Simulation summary

compound  symmetry  case  method  remark  result  experiment
KCo3F10  Pma2  -  PBE+U  -  enthalpy of formation -2.29 eV/atom  -
trigonal GeBi2Sb2Te7  P3m1  -2.4% equibiaxial strain in (0001)  PBE0@PBE  -  calculated direct gap Eg,dir 1.033 eV  -
orthorhombic TiVO4  Pmc21  -  DFT (PBE)  -  enthalpy of formation -2.72 eV/atom  -
ScZnAlO4  R3m  -1.2% biaxial strain in the (0001) plane  DFT (PBEsol)  -  V/N 10.6 A^3/atom  -
monoclinic Mn3SSe2  C2/m  +4.5% equibiaxial strain in (010)  DFT (PBE)  -  magnetization M 0.00 μB/atom  -
orthorhombic Ba2BiNbO6  Pmm2  -  r2SCAN meta-GGA  doubtful  hole eff. mass (directional harmonic avg.) 1.005 m_0  -
Cu2ZnSnO4  P4mm  at 3 GPa  r2SCAN+D3(BJ)  -  V/N 12.9 A^3/atom  -
SbInSe2Te  -  2D slab, under an in-plane biaxial strain of +1%  DFT (PBEsol)  doubtful  EA 5.08 eV  -
eta-Cu2In  -  pressure: 10 GPa  MS2  -  DOS near EF (about ±0.2 eV) 0.162 states/eV per atom  -
orthorhombic ZrW2HfSi4  Pmm2  pressure: 4 GPa  WC  -  V/N 15.8 A^3/atom  -
hexagonal InGa2N3  P63mc  -  r2SCAN meta-GGA  -  V/N 12.8 A^3/atom  -
orthorhombic Hf3CN2  Fmmm  -  DFT (PBE)  -  DOS near EF (about ±0.4 eV) 0.224 states/eV per atom  -
In2Mn2N3Cl3  P-6m2  -  HSE06 hybrid DFT  -  magnetization M 0.73 μB/atom  -
LaTiO2S  P4/mmm  -  DFT (PBE)  -  a-axis lattice constant 4.000 angstrom; length of lattice vector c 4.796 angstrom; ρ 5.427 g/cm^3; average nearest-neighbour interatomic distance 2.245 angstrom; minimum first-shell distance around Ti 2.000 angstrom; longest Ti–X distance (X = first-shell neighbor) 2.000 angstrom  -
monoclinic InGa3AlN5  Cm  +3% [100] uniaxial strain, lateral dimensions fixed  DFT (PBE)  -  elastic strain energy 10.94 meV/atom; σ (uniaxial, tension positive) 9.478 GPa  -
trigonal HgMg3S2Se2  P3m1  -3% equibiaxial strain in (11-20)  TPSS  -  elastic strain energy 9.491 meV/atom; average in-plane normal stress (+ tensile, − compressive) -1.837 GPa  -
sulphotsumoite (Bi3Te2S)  -  -  PBE+D3(BJ)  without LO-TO splitting  highest optical phonon frequency at Γ 208 1/cm  -
orthorhombic RuNbO4  Cmmm  +2% equibiaxial strain in (001)  DFT (PBEsol)  -  a-axis lattice constant 6.627 angstrom; b lattice parameter 6.731 angstrom; length of lattice vector c 3.001 angstrom; ρ 6.401 g/cm^3; average nearest-neighbour interatomic distance 1.998 angstrom; minimum first-shell distance around Nb 1.990 angstrom  -
CuMnSb  I-4m2  -1% uniaxial strain along [110]  DFT (PBE)  -  V/N 18.8 A^3/atom  -
Cs2Zn3N2Te  P6/mmm  -  DFT (PBE)  -  V/N 31.4 A^3/atom  -
orthorhombic TiTaSiGe  Pmmm  +1.5% equibiaxial strain in (001)  DFT-LDA  -  DOS near EF (about ±0.2 eV) 0.487 states/eV per atom  -
tetragonal BaCaTi2O6  P4/mmm  -  B3LYP  -  calculated band gap 3.58 eV  -
cubic BP  -  -  PBE0  -  calculated band gap 2.76 eV  band gap = 2.0 eV (298 K)
quartz (SiO2)  P3221  -2.4% [0001] uniaxial strain  DFT (PBE)  -  a-axis lattice constant 5.044 angstrom; length of lattice vector c 5.385 angstrom; ρ 2.522 g/cm^3; average nearest-neighbour interatomic distance 1.625 angstrom; minimum first-shell distance around Si 1.625 angstrom; longest Si–X distance (X = first-shell neighbor) 1.628 angstrom  unstrained SiO2 (quartz, P3121): a = 4.9, c = 5.4 Å (single crystal); unstrained SiO2 (β-quartz (low-temperature form, trigonal), P3121): density = 2.65 g/cm³ (293 K)
CrI3  -  sheet  r2SCAN meta-GGA  -  magnetization M 0.75 μB/atom  -
Mg2SnSiO6  R3  +1.5% biaxial strain in the (10-10) plane  rigid-ion Morse (force field)  -  elastic strain energy 3.925 meV/atom; average in-plane normal stress (+ tensile, − compressive) 3.905 GPa  -
cubic perovskite CsMgF3  -  -  DFT (PBEsol)  -  a-axis lattice constant 4.181 angstrom; ρ 4.866 g/cm^3; average nearest-neighbour interatomic distance 2.264 angstrom; minimum first-shell distance around Mg 2.091 angstrom; longest Mg–X distance (X = first-shell neighbor) 2.091 angstrom  -
cubic Cu3SbS4  I-43m  -  DFT (PBEsol)  -  V/N 16.6 A^3/atom  Cu3SbS4 (I-42m): volume = 19.55 Å³/atom (diffraction)
tetragonal Te3MoO12  P4/mmm  -  r2SCAN meta-GGA  -  calculated direct gap Eg,dir 0.765 eV  -
orthorhombic LiSbO2  Pmma  +3% equibiaxial strain in (001)  DFT (PBE)  doubtful  elastic strain energy 13.03 meV/atom  -
cubic Ge3N4  I-43d  -1.5% equibiaxial strain in (111)  DFT (PBEsol)  doubtful  hole eff. mass (directional harmonic avg.) 1.438 m_0  -
CaF2-type CoSi2  -  -  DFT (PBE)  -  a-axis lattice constant 5.360 angstrom; ρ 4.965 g/cm^3; average nearest-neighbour interatomic distance 2.321 angstrom; minimum first-shell distance around Co 2.321 angstrom; longest Co–X distance (X = first-shell neighbor) 2.321 angstrom  a = 5.37 Å (CaF2 type), density = 4.94 g/cm³ (fluorite, pycnometry)